crystal, symmetry, system, functional, volume per atom [Å3/atom], expt.
Cu2ZnSnS4, I-4, -, revPBE+D3(BJ), 20, "volume 20.02 Å³/atom (293 K, diffraction)"
tetragonal zirconium oxide (ZrO2), P4_2/nmc, -, DFT-r2SCAN, 11, volume 11.16 Å³/atom (diffraction)
tetragonal ordered Hf0.5Ti0.5N, P4/mmm, -, MACE-MPA-0 (machine-learned potential), 11, -
rhombohedral In4NPAs2, R3m, -, MACE-MPA-0 (machine-learned potential), 25, -
CuPt-ordered GaAlAs2, R3m, at 0.5 GPa, GFN1-xTB (tight binding), 23, -
trigonal VTaC, P3m1, -, revTPSS, 12, -
cubic NbNa3S4, I-43m, -, DFT-PBE, 23, -
cubic La3BePS4, P-43m, "(111) biaxial strain, ε = +2.4%", PET-OMAD-S (machine-learned potential), 25, -